First-principles data

Formula, Space group, Case, Functional, Remark, Result, measured
orthorhombic Si2GeO6, C222, -, DFT (PBEsol), -, d_max from Ge to its first coordination shell 1.731 angstrom, -
tetragonal SnBi2Te4, I-4m2, at 1 GPa, DFT (PBE), -, ΔV/V -2.591 %, -
In3GaSe3S, -, 2D sheet, DFT (PBE), -, unit-cell parameter a 3.962 angstrom; unit-cell parameter b 6.873 angstrom; mean nearest-neighbor separation 2.563 angstrom; thickness d from the bottommost to the topmost atom 5.302 angstrom; distance from gallium to the closest atom in its first coordination shell 2.501 angstrom; d_max from Ga to its first coordination shell 2.668 angstrom, -
MnFeNi6, P4/mmm, -, DFT (PBEsol), -, magnetic moment per atom 1.24 μB per atom, -
orthorhombic BaSrHf2O6, Amm2, -, DFT (PBEsol), -, formation energy -3.50 eV per atom, -
orthorhombic TiWO5, Pmm2, -, r2SCAN meta-GGA, doubtful: it includes the strain energy of another functional's geometry, formation energy -2.59 eV per atom, -
cubic dilithium oxide (Li2O), Fm-3m, -, r2SCAN meta-GGA, -, density 2.076 g/cc; mean nearest-neighbor separation 1.980 angstrom; unit-cell parameter a 4.573 angstrom; avg. NN distance at the O site (8 neighbors) 1.980 angstrom, "density 2.01 g/cm³ (fluorite, X-ray), a = 4.61 Å (300 K, neutron diffraction)"
ideal beta-cristobalite germanium(IV) oxide, -, +1% biaxial strain in the (110) plane, DFT (PBEsol), -, average volume per atom 21.7 Å^3/atom, unstrained GeO2 (P42/mnm): volume 9.22 Å³/atom (diffraction)
Mn3Fe3GaGe, P4mm, +0.75% biaxial strain in the (001) plane, DFT (PBE), -, unit-cell parameter a 3.653 angstrom; cell parameter along the c axis 7.298 angstrom; density 8.096 g/cc; mean nearest-neighbor separation 2.571 angstrom; distance from manganese to the closest atom in its first coordination shell 2.577 angstrom; d_max from Mn to its first coordination shell 2.596 angstrom, -
monoclinic In6PAs5, Pm, -, r2SCAN meta-GGA, -, distance from arsenic to the closest atom in its first coordination shell 2.632 angstrom; d_max from As to its first coordination shell 2.656 angstrom, -
MoSSe, P63mc, +0.8% uniaxial strain along [1-100], GFN1-xTB (tight binding), doubtful: it relaxed to a cell whose proportions differ from the given one's by over 8%, "hole effective mass m_h* harmonically averaged over directions 1.292 m_e; strain energy E_s 0.475 meV per atom; σ (uniaxial, tension positive) 0.998 GPa", -
In3AlP2Bi2, R3m, -, SevenNet-l3i5 (machine-learned potential), -, bulk modulus B 40 GPa, -
orthorhombic Hf2Ti2CN3, Pmm2, +3.6% shear strain between [010] and [001], DFT (PBE), -, mean nearest-neighbor separation 2.185 angstrom; distance from nitrogen to the closest atom in its first coordination shell 2.134 angstrom; d_max from N to its first coordination shell 2.292 angstrom, -
C49-titanium disilicide, -, -, r2SCAN meta-GGA, -, density of states within about 0.2 eV of the Fermi energy 0.245 states/eV per atom, -
bcc wolfram, -, -1.5% biaxial strain in the (001) plane, r2SCAN meta-GGA, -, average volume per atom 15.4 Å^3/atom, "unstrained W (Im-3m): volume 15.85 Å³/atom (298 K, diffraction)"
MoPtSe4, P-6m2, -, DFT-LDA, without LO-TO splitting, highest optical phonon frequency at Γ 329 cm^-1, -